Computed values

Calculations on LiNiAl4As2 [R-3m] with DFT-r2SCAN yield an average volume per atom of 17.6 Å³/atom.
With DFT-r2SCAN, we obtain for Tc<sub>7</sub>OsN<sub>4</sub> [P-3m1] an average volume per atom of 11.1 Å³/atom.
With DFT-r2SCAN, we obtain for SrCa3Al6O12 [R3m] an average volume per atom of 16.9 Å³/atom.
Calculations on W<sub>2</sub>OsTe<sub>4</sub> [P1] with r²SCAN+rVV10 yield an average volume per atom of 25.4 Å³/atom.
With DFT-r2SCAN, we obtain for ZnCuAgSiTe<sub>4</sub> [Pc] an average volume per atom of 28.2 Å³/atom.
With DFT-r2SCAN, we obtain for NaBa6In2O6 [I4/mmm] an average volume per atom of 22.7 Å³/atom.
With r²SCAN+rVV10, we obtain for Sr<sub>11</sub>Sb<sub>10</sub> [Immm] an average volume per atom of 34.0 Å³/atom. In the lab, Sr11Sb10 (I4/mmm) shows a volume of 33.36 Å³/atom (130 K, diffraction).
Calculations on TiRaSe<sub>3</sub> [P2<sub>1</sub>] (no spin) with r²SCAN+rVV10 yield an average volume per atom of 26.8 Å³/atom.
Calculations on Y2MoO6 [P2/c] with r²SCAN+U yield an average volume per atom of 12.4 Å³/atom. Experimentally, Y2MoO6 (C2/c) has a volume of 12.70 Å³/atom (diffraction).
Calculations on Pt<sub>3</sub>Sc<sub>2</sub>Si<sub>2</sub> [Pbam] with DFT-r2SCAN yield an average volume per atom of 16.0 Å³/atom. In experiments on it, the volume is 15.87 Å³/atom (298 K, diffraction).
With DFT-r2SCAN, we obtain for Cu<sub>15</sub>Y<sub>2</sub>Ca [P6/mmm] an average volume per atom of 14.6 Å³/atom.
With DFT-PBEsol, we obtain for BiCuTe2 [R3m] an average volume per atom of 29.3 Å³/atom.